Calculated properties

Gd3Au3Bi4 [I-43d] by B1WC -> computed max. energy gap near EF 1.010 eV, computed energy of the lowest unoccupied state relative to the highest occupied state 1.010 eV, largest single-site spin moment (m_max) 6.887 Bohr magnetons
SrHOI [C2/m], neutral H-site vacancy, supercell of 32 atoms by HSE03 -> computed max. energy gap near EF 2.592 eV, computed energy of the lowest unoccupied state relative to the highest occupied state 2.225 eV, total spin magnetic moment of the cell 1 Bohr magnetons, largest single-site spin moment (m_max) 0.691 Bohr magnetons
Cd4Zn3SeTe6 [R3m], neutral Cd-site vacancy (site 1 of 4), supercell of 42 atoms by HSE06 (remark: doubtful: the run may have ended in a false, metastable or unconverged electronic or spin state) -> computed max. energy gap near EF 0.871 eV, computed energy of the lowest unoccupied state relative to the highest occupied state 0.000 eV
CdSb2O6 [P-31m] by HSE06@PBE -> computed max. energy gap near EF 3.443 eV, computed energy of the lowest unoccupied state relative to the highest occupied state 3.443 eV; vs measured: band gap = 3.48 eV (powder, diffuse reflectance)